How well do first-principles methods describe ZnS2O6·6H2O (P-1)?

Volume: lab: 10.69 Å³/atom (diffraction) | calculated: r²SCAN+rVV10 10.2 Å³/atom